A15 V3Ge (space group Pm-3n), +1% uniaxial strain along [111] / PET-OMAD-S (machine-learned potential) / atomic volume: 13 Å3/atom [experiment: unstrained V3Ge (Pm-3n): volume = 13.61 Å³/atom (diffraction)]
β-Fe2O5P, -2% biaxial strain in the (001) plane / PBEsol / atomic volume: 11 Å3/atom [experiment: unstrained Fe2O5P (I41/amd): volume = 11.08 Å³/atom (293 K, diffraction)]
N2NbTi (space group P4/mmm, #123), -0.8% biaxial strain in the (001) plane / PBEsol / atomic volume: 10 Å3/atom
Co5Cu3 (space group P-6m2), +1.2% biaxial strain in the (0001) plane / SevenNet-l3i5 (machine-learned potential) / atomic volume: 11 Å3/atom
AlBi2O6Sc (space group P4/mmm, #123) / MACE-MPA-0 (machine-learned potential) / atomic volume: 12 Å3/atom
GeSi2N4 (space group Pm) / PET-OMAD-S (machine-learned potential) / atomic volume: 11 Å3/atom
Li2NbO6Sb (space group R3, #146) / LDA / atomic volume: 11 Å3/atom
ordered AlP0.4As0.4Sb0.2 (space group I-4m2, #119) / GFN1-xTB (tight binding) / atomic volume: 22 Å3/atom
α-quartz silica, -0.5% biaxial strain in the (0001) plane / Tersoff (force field) / atomic volume: 14 Å3/atom [experiment: unstrained SiO2 (P3221): volume = 12.57 Å³/atom (diffraction)]
ordered Ta0.25Nb0.75Co2 (space group R3m, #160), +3% biaxial strain in the (0001) plane / CHGNet 0.3.0 (machine-learned potential) / atomic volume: 13 Å3/atom
C3GePb4 (space group P-4m2, #115), +1% biaxial strain in the (001) plane / PBEsol / atomic volume: 22 Å3/atom
hafnium ditelluride (space group P-3m1, #164) / r2SCAN+rVV10 / atomic volume: 31 Å3/atom
Ag3Ni2Sr (space group P6/mmm, #191), +1% biaxial strain in the (0001) plane / PBEsol / atomic volume: 18 Å3/atom
Ba3Ni4P4 (space group Immm) / PBE / atomic volume: 23 Å3/atom
4H-silicon carbide / CHGNet 0.3.0+D3(BJ) (machine-learned potential) / atomic volume: 10 Å3/atom [experiment: SiC (R3m): volume = 10.36 Å³/atom (diffraction)]
MoO9W2 (space group Cmmm, #65), +1% uniaxial strain along [100] / PET-OMat-S (machine-learned potential) / atomic volume: 16 Å3/atom
rock-salt HfN (space group Fm-3m) / RPBE / atomic volume: 12 Å3/atom [experiment: volume = 11.53 Å³/atom (diffraction)]
CGe2Si3 (space group Imm2, #44), +1.5% biaxial strain in the (001) plane / GFN1-xTB (tight binding) / atomic volume: 18 Å3/atom
ordered PtIrGe0.5Si1.5 (space group Pm, #6) / MACE-MPA-0 (machine-learned potential) / atomic volume: 15 Å3/atom
ordered Ba0.5Sr0.5ZrO3 (space group R3m, #160), +2.25% biaxial strain in the (0001) plane / rigid-ion Morse (force field) (remark: doubtful) / atomic volume: 15 Å3/atom
L12 Pt3V / r2SCAN+rVV10 / atomic volume: 15 Å3/atom [experiment: volume = 14.59 Å³/atom (diffraction)]
O6Si2Sn (space group C2/c, #15) / PET-OMAD-S (machine-learned potential) / atomic volume: 12 Å3/atom
VPd3 (space group Pm-3m) / SevenNet-l3i5 (machine-learned potential) (remark: not the ground state) / atomic volume: 15 Å3/atom [experiment: VPd3 (I4/mmm): volume = 14.34 Å³/atom (diffraction)]
IO4Rb (space group F-43m, #216), at 6 GPa / PBE / atomic volume: 20 Å3/atom [experiment: IO4Rb (I41/a) at ambient pressure: volume = 19.04 Å³/atom (diffraction)]